Calculated properties

Task: estimate the r2SCAN result for zincblende GaBi (space group #216).
Answer: crystal density 7.217 g/cc, mean distance to the closest neighbouring atom 2.751 angstrom, lattice constant a 6.354 angstrom and mean Bi-site bond distance (CN = 4) 2.751 angstrom

Task: estimate the HSE06 result for a two-dimensional (2D) nanosheet of Sn2S3Se (uniaxial strain ε_xx = +6%, x ∥ shortest lattice vector).
Answer: computed E_g 1.81 eV

Q: What does LAK give for Y4Pd4SiBi (space group P4/m)?
A: The computed E_g is 0.00 eV.

Q: What does r2SCAN give for cementite-type Fe3B?
A: The E_form is -0.16 eV per atom.

Q: What does r2SCAN+SOC give for hexagonal LuOs3B2 (space group #191) ((10-10) in-plane biaxial strain of +1.6%)?
A: The D(E) averaged from about 0.2 eV below to about 0.2 eV above E_F is 0.528 states/eV per atom.

Task: estimate the LDA result for t-Te (0.5 GPa).
Answer: mean atomic volume 31.7 Å³/atom
In the lab, Te (P3121) at ambient pressure shows a volume of 34.00 Å³/atom (diffraction).

Task: estimate the WC result for orthorhombic HfNbTi2O8 (space group #35) (shear strain of +1.5% between the [100] and [001] directions).
Answer: net magnetic moment μ 0.05 Bohr magnetons per atom

Q: What does PBE give for hexagonal Na3Sb (space group P63/mmc) (+0.8% biaxial strain in the (0001) plane) (remark: without LO-TO splitting)?
A: The highest Γ-point phonon frequency is 200 cm⁻¹.

Q: What does LAK give for trigonal Al3PAsSb (space group #156)?
A: The hole effective mass (harmonic mean over directions) is 0.271 m_e.

Task: estimate the r2SCAN result for HfPd (space group Pm-3m).
Answer: B_0 165 GPa

Task: estimate the HSE06 result for In3GaSbP3 (space group R3m).
Answer: computed E_g 0.86 eV

Q: What does PET-MAD-S 1.6 (machine-learned potential) give for hexagonal Ag2BiSn (space group #187)?
A: The elastic modulus C44 is 1.73 GPa, the Poisson's ratio (Hill) is 0.472, the longitudinal sound velocity v_l (polycrystalline) is 2.678 km/s, the isotropic aggregate V_S is 0.616 km/s and the θ_D from the mean sound velocity is 73.02 K.

Task: estimate the LDA result for rhombohedral PbSb2Te4 (space group #166) ((0001) in-plane biaxial strain of +4.5%).
Answer: E(ε) − E(0) 26.91 meV/atom and mean in-plane stress σ_∥ (positive = tensile) 2.914 GPa

Q: What does PBE+D3(BJ) give for Zn2SnGeN4 (space group Pc) (at 7.5 GPa)?
A: The computed E_g (direct) is 1.161 eV.

Q: What does SevenNet-0 (machine-learned potential) give for tetragonal Sn2ScNbO6 (space group #123) (remark: without LO-TO splitting)?
A: The highest Γ-point phonon frequency is 709 cm⁻¹.

Task: estimate the PBEsol result for HfGe2SiO8 (space group Pm) (remark: doubtful).
Answer: hole effective mass (harmonic mean over directions) 1.588 m_e

Q: What does MACE-MPA-0 (machine-learned potential) give for orthorhombic KBiNb2O6 (space group #25) (remark: without LO-TO splitting)?
A: The highest Γ-point phonon frequency is 477 cm⁻¹.

Task: estimate the PBE result for Li2Ag4ZnPb (space group R-3m) (-3.6% biaxial strain in the (0001) plane, other dimensions held).
Answer: mean distance to the closest neighbouring atom 2.678 angstrom, shortest Zn–neighbor distance in the first coordination shell 2.611 angstrom and maximum first-shell bond length around zinc 2.702 angstrom

Task: estimate the rev-vdW-DF2 result for orthorhombic GeSn2C2 (space group #44).
Answer: E_form 0.87 eV per atom

Task: estimate the MACE-MPA-0 (machine-learned potential) result for rhombohedral Au4GaAl7 (space group #160).
Answer: E_form -0.41 eV per atom

Q: What does PBEsol give for rhombohedral Mn2Ni4ZnSi (space group #166)?
A: The E_form is -0.28 eV per atom.

Q: What does GFN1-xTB (tight binding) give for orthorhombic Ge7Si (space group #38) (shear strain of +6.75% between the [001] and [100] directions) (remark: without LO-TO splitting)?
A: The highest Γ-point phonon frequency is 326 cm⁻¹.

Q: What does GFN1-xTB (tight binding) give for monoclinic Si2GeN4 (space group #11) (+2.4% biaxial (100) strain at constant perpendicular cell length)?
A: The hole effective mass (harmonic mean over directions) is 2.212 m_e, the E(ε) − E(0) is 16.46 meV/atom and the mean in-plane stress σ_∥ (positive = tensile) is 8.816 GPa.

Task: estimate the Stillinger-Weber (force field) result for rhombohedral CdZn4S4Se (space group #160).
Answer: lowest zone-centre optic mode frequency (negative when imaginary) 49.19 cm⁻¹